Crystal & Symmetry & Case & Method & Remark & Result & expt. \\
\hline
tetragonal YRu$_{2}$Ga$_{2}$B & P4/mmm & - & LDA & - & electronic DOS in a window of about ±0.2 eV centered on the Fermi energy 0.327 states/eV per atom & - \\
Ti7Mo & P4/mmm & - & PBEsol & - & electronic DOS in a window of about ±0.2 eV centered on the Fermi energy 1.867 states/eV per atom & - \\
rhombohedral titanium phosphide & R3m & - & WC & - & electronic DOS in a window of about ±0.2 eV centered on the Fermi energy 0.364 states/eV per atom; average electron speed at the Fermi level 2.680 10⁵ m/s & - \\
SnCoGe & F-43m & - & SOGGA & - & electronic DOS in a window of about ±0.2 eV centered on the Fermi energy 0.501 states/eV per atom; arithmetic mean of the Voigt and Reuss shear moduli 37.54 GPa; aggregate Young's modulus Y (VRH) 102.5 GPa; C$_{11}$ 192.6 GPa; C$_{12}$ 93.85 GPa; C$_{44}$ 31.22 GPa & - \\
monoclinic PbSi$_{3}$C$_{3}$Sn & Pm & - & r²SCAN & - & electronic DOS in a window of about ±0.2 eV centered on the Fermi energy 0.285 states/eV per atom & - \\
monoclinic HfZr$_{2}$S$_{2}$Se$_{2}$Te$_{2}$ & Cm & - & LDA & - & electronic DOS in a window of about ±0.2 eV centered on the Fermi energy 0.171 states/eV per atom & - \\
tetragonal ZrNi$_{2}$P$_{2}$ & I4/mmm & - & WC & - & electronic DOS in a window of about ±0.2 eV centered on the Fermi energy 0.392 states/eV per atom & - \\
orthorhombic HfPt & Pmma & - & HSE06 & - & electronic DOS in a window of about ±0.2 eV centered on the Fermi energy 0.404 states/eV per atom; average electron speed at the Fermi level 5.596 10⁵ m/s & - \\
tetragonal LaScOs & P4/nmm & - & PBEsol & - & electronic DOS in a window of about ±0.2 eV centered on the Fermi energy 0.770 states/eV per atom; intraband plasma frequency ω$_{p}$ (isotropic average) 3.162 eV; c-axis Drude plasma frequency 3.597 eV; ρλ along the c-axis 16.59 10⁻¹⁶ Ω m² & - \\
hexagonal SnSi$_{3}$ & P$\bar{6}$m2 & on the lattice of GeSi3 & r2SCAN+rVV10 & - & electronic DOS in a window of about ±0.2 eV centered on the Fermi energy 0.116 states/eV per atom & - \\
orthorhombic Sn$_{2}$Si$_{2}$CGe$_{3}$ & Amm2 & -4.5% uniaxial strain along [001], other dimensions held & v2-sregTM & doubtful: the k-mesh, or the interpolation on it, may be too coarse & electronic DOS in a window of about ±0.2 eV centered on the Fermi energy 0.141 states/eV per atom & - \\
TiTaNb6 & Amm2 & on the lattice of TiTaW6 & r²SCAN & - & electronic DOS in a window of about ±0.2 eV centered on the Fermi energy 1.342 states/eV per atom & - \\
SrMnGe & P4/nmm & - & PBEsol+SOC & - & electronic DOS in a window of about ±0.2 eV centered on the Fermi energy 0.663 states/eV per atom; maximum site-projected spin moment 2.298 μ_B; max. abs. orbital moment on a single atom 0.026 μ_B & ordered moment = 3.29 μB (for Mn, at a low temperature, by neutron diffraction) \\
tetragonal Sc$_{2}$TiZnC & P4/mmm & - & rVV10 & - & electronic DOS in a window of about ±0.2 eV centered on the Fermi energy 0.816 states/eV per atom & - \\
monoclinic titanium tritelluride & P2$_{1}$/m & - & r2SCAN-L & - & electronic DOS in a window of about ±0.2 eV centered on the Fermi energy 0.347 states/eV per atom & - \\
orthorhombic dicobalt nitride & Pnnm & +3.6% shear strain between [001] and [100] & PBEsol & - & electronic DOS in a window of about ±0.2 eV centered on the Fermi energy 0.878 states/eV per atom; strain energy E$_{s}$ 4.153 meV atom⁻¹; τ 4.196 GPa & - \\